crystal; space group; system; functional; remark; cell volume per atom [Å³/atom]; measured
Lu₂O₂Sc; I4/mmm; -; r²SCAN; -; 22; -
Mo5Ag3Ni2; Cm; at 10 GPa; PET-OMat-S (machine-learned potential); -; 15; -
Bi4As2Se3; P-3m1; -1.5% uniaxial strain along [1-100]; rev-vdW-DF2; -; 28; -
lead sulfide; Pm3̄m; under 3 GPa; LDA; -; 21; PbS (Fm-3m) at ambient pressure: volume = 25.98 Å³/atom (200 K, diffraction)
CsNa₂P; Fm3̄m; -; HSEsol; -; 26; -
AgNiS₂; P6₃/mmc; +2.25% biaxial strain parallel to (0001); r²SCAN; -; 18; -
Au₅Nb; Cmmm; -; r²SCAN; -; 18; -
PtSe₈Sn₂Zr; P2/m; under 3 GPa; BEEF-vdW; -; 25; -
Tl2CdTiS4; I-42m; -; PBEsol; -; 24; -
CO2-III; Cmce; -; rVV10; doubtful: two programs disagree under rVV10; 14; CO2 (Pa-3): volume = 14.82 Å³/atom (150 K, diffraction)
calcium disilicide; P4₂/mnm; -; PBEsol; -; 30; CaSi2 (P-3m1): volume = 22.25 Å³/atom (diffraction)
Cr₂Ga₂Se₅; P3̄m1; -; LDA; -; 21; -